Computed values

GaAl3PAs3 (Pmm2)
functional: PBEsol+D3(BJ)
theoretical widest gap near the Fermi level: 1.253 eV
theoretical gap between filled and empty levels: 1.253 eV

TiGeTe4, sheet
functional: HSEsol+SOC
theoretical widest gap near the Fermi level: 0.981 eV
theoretical gap between filled and empty levels: 0.981 eV

Sn<sub>3</sub>S<sub>3</sub>Se<sub>2</sub>Te (P1), Bi dopant on a Te site, sublattice concentration 1/4
functional: HSE06+D3(BJ)
theoretical widest gap near the Fermi level: 0.460 eV
theoretical gap between filled and empty levels: 0.000 eV

breyite (CaSiO<sub>3</sub>) (P-1)
functional: hybrid DFT (HSE06)
theoretical widest gap near the Fermi level: 6.554 eV
theoretical gap between filled and empty levels: 6.554 eV

LaCrS<sub>3</sub> (Pnma)
functional: HISS
theoretical widest gap near the Fermi level: 1.035 eV
theoretical gap between filled and empty levels: 1.035 eV
largest spin moment on one atom: 3.006 μB

ScNiNO (Pmmm), neutral O vacancy, 32-atom supercell
functional: HISS
theoretical widest gap near the Fermi level: 2.475 eV
theoretical gap between filled and empty levels: 2.475 eV
net spin moment of the cell: 0.000 μB
largest spin moment on one atom: 1.701 μB

Zn6Se5Te (Cm), neutral Se vacancy (site 1 of 5), 36-atom cell
functional: DD-RSH-CAM
theoretical widest gap near the Fermi level: 2.666 eV
theoretical gap between filled and empty levels: 2.666 eV

Cs<sub>2</sub>NaFeBr<sub>6</sub> (I4/mmm)
functional: DFT (r2SCAN)
remark: not the ground state
theoretical widest gap near the Fermi level: 1.192 eV
theoretical gap between filled and empty levels: 1.192 eV

YSc3In3N7 (Cm), neutral Y-on-Sc antisite (site 2 of 3), 42-atom cell
functional: DD-r2SCANH
theoretical widest gap near the Fermi level: 2.649 eV
theoretical gap between filled and empty levels: 2.649 eV

Cd<sub>6</sub>Zn<sub>2</sub>SSe<sub>7</sub> (P3m1)
functional: DD-r2SCANH
theoretical widest gap near the Fermi level: 2.033 eV
theoretical gap between filled and empty levels: 2.033 eV

Zr3TiO8 (P-43m), Bi substituting for Ti, 1 in 4
functional: hybrid DFT (HSE06)
theoretical widest gap near the Fermi level: 2.022 eV
theoretical gap between filled and empty levels: 1.330 eV
net spin moment of the cell: 1 μB
largest spin moment on one atom: 0.169 μB

CaMgF<sub>4</sub> (C2/c)
functional: HSE12s
theoretical widest gap near the Fermi level: 9.887 eV
theoretical gap between filled and empty levels: 9.887 eV

MgNbOsGa (F-43m)
functional: WC
theoretical widest gap near the Fermi level: 0.347 eV
theoretical gap between filled and empty levels: 0.347 eV

CdFe<sub>2</sub>O<sub>4</sub> (I4<sub>1</sub>/amd), neutral Cd vacancy, 28-atom supercell
functional: MS1
theoretical widest gap near the Fermi level: 0.565 eV
theoretical gap between filled and empty levels: 0.000 eV
observed: CdFe2O4 (Fd-3m): band gap = 2.3 eV (n-type electrode)

TlC<sub>4</sub>O<sub>2</sub>F<sub>2</sub> (P-1)
functional: hybrid DFT (HSE06)
theoretical widest gap near the Fermi level: 4.106 eV
theoretical gap between filled and empty levels: 4.106 eV

TiS3 (P21/m)
functional: r2SCAN+rVV10
theoretical widest gap near the Fermi level: 0.481 eV
theoretical gap between filled and empty levels: 0.481 eV
observed: band gap = 1.0 eV

Li2MnBr4 (Cmmm), Cd substituting for Li, 1 in 8
functional: DFT (r2SCAN)
theoretical widest gap near the Fermi level: 1.973 eV

GeBiSbTe4 (#3), neutral antimony-on-bismuth antisite defect (SbBi) (site 1 of 2), supercell size: 28 atoms
functional: hybrid DFT (HSE06)
theoretical widest gap near the Fermi level: 0.218 eV
theoretical gap between filled and empty levels: 0.218 eV
observed: undoped GeBiSbTe4 (trigonal, R-3m): band gap = 0.2 eV

Rb<sub>2</sub>ZrBr<sub>6</sub> (I4/m), K dopant on a Rb site, sublattice concentration 1/8
functional: GW (G0W0@r2SCAN)
theoretical widest gap near the Fermi level: 5.118 eV
theoretical gap between filled and empty levels: 5.118 eV

BeZnTe2 (I-42d)
functional: DFT (r2SCAN)
theoretical widest gap near the Fermi level: 2.369 eV
theoretical gap between filled and empty levels: 2.369 eV

GeSi<sub>2</sub> (Pmna)
functional: hybrid DFT (HSE06)
remark: doubtful: the k-points may have missed a band edge, or a crossing of bands
theoretical widest gap near the Fermi level: 1.023 eV
theoretical gap between filled and empty levels: 1.023 eV

LaAuS<sub>2</sub> (Pc), Te dopant on a S site (next to 2 Au), sublattice concentration 1/16
functional: optB88-vdW
theoretical widest gap near the Fermi level: 1.675 eV
theoretical gap between filled and empty levels: 1.675 eV

wurtzite-derived Mg<sub>2</sub>PN<sub>3</sub>, As dopant on a P site, As doping level: 25%
functional: optB86b-vdW
theoretical widest gap near the Fermi level: 3.469 eV
theoretical gap between filled and empty levels: 3.469 eV
observed: undoped Mg2PN3 (Cmc21): band gap = 5.0 eV (powder, diffuse reflectance)

Sn2GeSiO8 (C2), Sb substituting for Sn, 1 in 4
functional: hybrid DFT (HSE06)
theoretical widest gap near the Fermi level: 1.962 eV
theoretical gap between filled and empty levels: 1.490 eV
net spin moment of the cell: 1 μB
largest spin moment on one atom: 0.235 μB